Calculated properties

tetragonal ordered In₂.₅Ga₀.₅S₄ in I-4 was studied in MACE-MPA-0 (machine-learned potential), where its VRH shear modulus G equals 15.06 GPa, its modulus of elasticity (Hill average) equals 40.29 GPa, its C11 equals 63.60 GPa, its C12 equals 31.65 GPa, its C13 equals 32.22 GPa and its C33 equals 54.35 GPa.
Within mBEEF, cubic AuNa₃Te₂ in I4₁32 (+3.6% axial strain in the [111] direction) is found to have a calculated min. direct gap of 2.665 eV.
Within SevenNet-l3i5 (machine-learned potential), orthorhombic Lu₂MgO₄ in Cmce (remark: without LO-TO splitting) is found to have an ω_max(Γ) of 657 cm⁻¹.
tetragonal SnAlSc₆ in P4/mmm was studied in DFT-HSE06, where its calculated bandgap energy equals 0.0 eV.
Within mBEEF, NbWGe in P4/nmm is found to have an electronic density of states near the Fermi level (within about 0.2 eV) of 0.627 states/eV per atom.
tetragonal ZnCu₂CrN in P4/mmm was studied in SevenNet-0 (machine-learned potential), where its C44 equals 28.09 GPa, its Poisson's ratio from the Hill-averaged bulk and shear moduli equals 0.406, its longitudinal wave speed cL in a polycrystal equals 5.079 km s⁻¹, its speed of sound (shear waves, polycrystal) equals 2.018 km s⁻¹ and its θD from elastic constants equals 299.4 K.
CoNiCu5 in Cm was studied in PET-OMat-S (machine-learned potential), where its E_form equals 0.1 eV atom⁻¹.
Within DFT-PBEsol, trigonal Mn₅NiRh₄ in P3m1 is found to have a magnetic moment of 0.0 μ_B/atom.
trirutile VTa₂O₆ ((100) in-plane biaxial strain of +1%) was studied in r2SCANh (remark: not the ground state), where its largest local spin magnetic moment μ_spin equals 2.525 μ_B.
tetragonal ZnNi₉P₂ in P4/mmm was studied in DFT-HSE06, where its calculated bandgap energy equals 0.0 eV.
Within HSEsol, hexagonal Co₅Zr in P6/mmm (remark: doubtful; without LO-TO splitting) is found to have an ω_max(Γ) of 355 cm⁻¹.
NbMoCr3C2 in Cm was studied in vdW-DF-cx, where its calculated bandgap energy equals 0.0 eV.
Within HSE06+D3(BJ), C10H4Bi2S2 in P21/c (+1% biaxial strain in the (001) plane) (remark: doubtful) is found to have a calculated bandgap energy of 0.4 eV.
Within EAM (force field), tetragonal AgNi₈ in I4/mmm is found to have a bulk modulus K of 147 GPa.
Within SevenNet-0 (machine-learned potential), orthorhombic Co₅MoTi₆ in Immm is found to have an E_form of -0.4 eV atom⁻¹.
Within DFT-HSE06, hexagonal SnAuSc in P-6m2 is found to have a calculated bandgap energy of 0.0 eV.
Ag8In3Sn in R3m (+3% uniaxial strain along [0001], other dimensions held) was studied in DFT-PBEsol, where its calculated bandgap energy equals 0.0 eV.
orthorhombic Ge₃Si₆C in Imm2 was studied in DFT-r2SCAN, where its E_form equals 0.2 eV atom⁻¹.
hexagonal SnCrO₂ in P6₃/mmc (↑↑↓↓ spin order) was studied in DFT-HSE06, where its calculated bandgap energy equals 0.0 eV.
Within DFT-HSE06, monoclinic Ga₂Te₅ in C2/m is found to have an electronic density of states near the Fermi level (within about 0.2 eV) of 0.347 states/eV per atom.
rhombohedral Si₇Ge₂Sn₅ in R3m was studied in DFT-PBEsol, where its cell volume per atom equals 25 Å³/atom.
rhombohedral TiTa₄C₅ in R-3m was studied in DFT-HSE06, where its electronic density of states near the Fermi level (within about 0.2 eV) equals 0.237 states/eV per atom.
Within DFT-r2SCAN, monoclinic Ni₃Pt₄Ru₂Fe₃ in P2/m (remark: not the ground state; doubtful: it includes the strain energy of another functional's geometry) is found to have an E_form of -0.1 eV atom⁻¹.
Within rVV10, C26H10F4S4 in P21/c (at 1 GPa) is found to have a minimum optical phonon frequency ω_min at the Γ point (imaginary modes negative) of 23.59 cm⁻¹.
Within MACE-MPA-0 (machine-learned potential), CeNiAlGa3 in Cmcm is found to have an E_form of -0.5 eV atom⁻¹.
rhombohedral Ga₇P₂Bi₂Sb₃ in R3m (pressurized to 8 GPa) was studied in DFT-r2SCAN, where its ΔV/V0 equals -10.57 %.
MgZnPbTiO6 in R3 was studied in r2SCAN+rVV10, where its hole effective mass (harmonic mean over directions) equals 1.952 mₑ.
Within HSE06+D3(BJ), tetragonal N in P4₂/mnm is found to have a calculated bandgap energy of 8.9 eV. When N2 (Pa-3) is measured, the optical gap is 8.5 eV (film, 6 K, VUV absorption).
Within HSE06+D3(BJ), trigonal W₂HfO₈ in P-3m1 ((0001) in-plane biaxial strain of -2%) is found to have a calculated bandgap energy of 5.1 eV.
Within DFT-PBEsol, orthorhombic CdSrBaP₂ in Cmc2₁ is found to have a hole effective mass (harmonic mean over directions) of 0.325 mₑ.
Nb2VSiGe5 in C2 was studied in DFT-HSE06, where its E_form equals -0.4 eV atom⁻¹.
Within SCAN+rVV10, monoclinic Mo₃CrV₈ in C2/m ((100) in-plane biaxial strain of +0.5%) is found to have an electronic density of states near the Fermi level (within about 0.4 eV) of 1.140 states/eV per atom.